Calculated properties

Sn$_{4}$Se$_{3}$SC$_{4}$N$_{4}$F$_{4}$ (space group Pm, no. 6), -1.5% (001) biaxial strain | GW (G₀W₀@PBEsol) | calculated smallest direct gap: 4.196 eV
BaSrSc4O8 (space group P-31m), on the lattice of BaSrAl4O8 | SG4 | calculated smallest direct gap: 4.544 eV
C22H19NOSe (space group P1) | DFT-LDA | calculated smallest direct gap: 1.968 eV
Pb$_{3}$O$_{4}$ (space group Pbam, no. 55), -1% (001) biaxial strain | hybrid DFT (HSE06) | calculated smallest direct gap: 2.660 eV | hole mass (harmonic mean over directions): 0.608 m_e | energy relative to the unstrained cell: 0.798 meV/atom | mean in-plane stress, positive in tension: -0.749 GPa
SrAg$_{6}$F$_{8}$ (space group R$\bar{3}$, no. 148) | MGGAC | calculated smallest direct gap: 1.280 eV
Mg$_{2}$AgAuS$_{4}$ (space group Cmmm, no. 65) | DFT (PBEsol) | calculated smallest direct gap: 0.648 eV
Mg$_{2}$Cd$_{3}$S$_{2}$Te$_{3}$ (space group R3m, no. 160) | DFT (r2SCAN) | calculated smallest direct gap: 0.921 eV
LaYO$_{3}$ (space group R$\bar{3}$, no. 148), +1.5% (11$\bar{2}$0) biaxial strain | LDA (VWN) | calculated smallest direct gap: 4.268 eV
Rb$_{4}$BeAsP (space group R3m, no. 160) | r²SCANh | calculated smallest direct gap: 1.752 eV
HfZrPtS$_{6}$ (space group Cm, no. 8) | hybrid DFT (HSE06) | calculated smallest direct gap: 1.924 eV
CdTa$_{2}$O$_{6}$ (space group C2/m, no. 12) | hybrid DFT (HSE06) | calculated smallest direct gap: 5.468 eV
MgCdBe$_{2}$Te$_{4}$ (space group P3m1, no. 156) | hybrid DFT (HSE06) | calculated smallest direct gap: 2.412 eV | shear modulus (Hill average): 20.02 GPa | Young's modulus (Hill average): 52.40 GPa | elastic constant C11: 71.13 GPa | elastic constant C12: 28.68 GPa | elastic constant C13: 27.28 GPa
CSe2 (space group Cmce) | GW (G₀W₀@r²SCAN) | calculated smallest direct gap: 4.710 eV
Y$_{3}$Sc$_{3}$Ta$_{2}$O$_{14}$ (space group C2, no. 5) | DFT (r2SCAN) | calculated smallest direct gap: 4.201 eV
Mg2SnSiN4 (space group I-4), -1.5% biaxial strain in the (001) plane | hybrid DFT (HSE06) | calculated smallest direct gap: 3.776 eV
CdGa$_{4}$Se$_{7}$ (space group C2/c, no. 15) | DFT (PBEsol) (remark: doubtful: the gap is so narrow that the bands may be crossed or inverted) | calculated smallest direct gap: 0.150 eV
MgGeO$_{3}$ ilmenite, -0.5% axial strain in the [0001] direction | hybrid DFT (HSE06) | calculated smallest direct gap: 6.144 eV | hole mass (harmonic mean over directions): 1.774 m_e | energy relative to the unstrained cell: 0.272 meV/atom | uniaxial stress, positive in tension: -1.452 GPa; vs measured: unstrained MgGeO3 (Pbca): optical gap 5.68 eV (polycrystal, 295 K, diffuse reflectance)
rhombohedral BaBiO$_{3}$, -1% axial strain in the [0001] direction | hybrid DFT (HSE06) | calculated smallest direct gap: 2.066 eV | energy relative to the unstrained cell: 0.826 meV/atom | uniaxial stress, positive in tension: -1.359 GPa
Ag$_{3}$SO$_{4}$F (space group P$\bar{4}$3m, no. 215), -3.6% (001) biaxial strain | hybrid DFT (HSE06) | calculated smallest direct gap: 3.612 eV | hole mass (harmonic mean over directions): 1.296 m_e | energy relative to the unstrained cell: 4.965 meV/atom | mean in-plane stress, positive in tension: -1.604 GPa
Cs$_{2}$KRbSe$_{6}$ (space group Cm, no. 8) | DFT (r2SCAN) | calculated smallest direct gap: 1.189 eV
TiPt$_{2}$Se$_{5}$Te (space group Cm, no. 8) | optB88-vdW | calculated smallest direct gap: 0.276 eV
Hf$_{2}$Ti$_{2}$SnS$_{10}$ (space group C2/m, no. 12), +0.8% (100) biaxial strain | rev-vdW-DF2 | calculated smallest direct gap: 0.630 eV
ScGeNO$_{2}$ (space group I2$_{1}$2$_{1}$2$_{1}$, no. 24) | PBE0 | calculated smallest direct gap: 4.218 eV
Sr3CaO12 (space group C2), +1.8% shear strain between [010] and [001] | hybrid DFT (HSE06) | calculated smallest direct gap: 4.535 eV | hole mass (harmonic mean over directions): 2.157 m_e
La2PbI2 (space group R-3m) | M05-2X | calculated smallest direct gap: 3.065 eV | median energy of the optical transitions: 6.084 eV
Pb$_{3}$Hg$_{2}$S$_{3}$Te$_{2}$ (space group I$\bar{4}$m2, no. 119) | MS2 | calculated smallest direct gap: 1.038 eV
CdBi$_{2}$S$_{4}$ (space group R$\bar{3}$m, no. 166), -0.75% axial strain in the [1$\bar{1}$00] direction | HSE06+D3 | calculated smallest direct gap: 1.684 eV | energy relative to the unstrained cell: 0.380 meV/atom | uniaxial stress, positive in tension: -0.601 GPa
Pb$_{3}$SrTa$_{2}$S$_{9}$ (space group P$\bar{3}$m1, no. 164) | hybrid DFT (HSE06) | calculated smallest direct gap: 1.427 eV
C$_{3}$S$_{8}$ (space group P$\bar{1}$, no. 2), at 1 gigapascals | HISS | calculated smallest direct gap: 2.915 eV | hole mass (harmonic mean over directions): 1.150 m_e
B$_{4}$PAsBiSb (space group Pm, no. 6) | hybrid DFT (HSE06) | calculated smallest direct gap: 0.973 eV
InSH (space group Pm), +2% uniaxial strain along [001], other dimensions held | TPSSh | calculated smallest direct gap: 2.317 eV
zinc-blende Si$_{0.5}$Sn$_{0.5}$, (111)-plane biaxial strain: +1.5%, cell clamped out of plane | evGW0@r²SCAN | calculated smallest direct gap: 1.093 eV